scandium zinc indium carbide (Sc₆ZnInC₂) (space group No. 123) by DFT-PBE -> density of states within about 0.2 eV of the Fermi level 0.771 states/eV per atom
ordered In₀.₆Al₀.₄P (space group No. 160) by DFT-PBE -> energy of formation -0.36 eV per atom
PtS (space group P42/mmc), -0.75% biaxial strain in the (001) plane by GFN1-xTB (tight binding) (remark: doubtful: it relaxed to a cell whose proportions differ from the given one's by over 8%) -> volume 18.5 Å³ per atom [experiment: unstrained PtS (P42/mmc): volume 18.36 Å³/atom (diffraction)]
Pt2Mo-type MoNi₂, -1% (001) biaxial strain by DFT-PBEsol -> calculated band gap 0.00 eV
Bi (space group P4/nmm) by optB88-vdW (remark: doubtful) -> mean Fermi velocity 12.81 10⁵ m/s
aluminum phosphide (AlP) (space group No. 166) by DFT-r2SCAN (remark: doubtful: it includes the strain energy of another functional's geometry) -> energy of formation -0.43 eV per atom [experiment: AlP (zincblende, F-43m): formation enthalpy -164.4 kJ/mol (298.15 K)]
B32 LiGa by DFT-PBE -> energy of formation -0.33 eV per atom [experiment: formation enthalpy -69 kJ/mol, or -0.36 eV per atom (by direct reaction calorimetry)]
ordered Sn₀.₅Si₀.₅O₂ (space group No. 216), at the lattice parameters of TiSiO₄ by DFT-PBE -> bulk modulus 137 GPa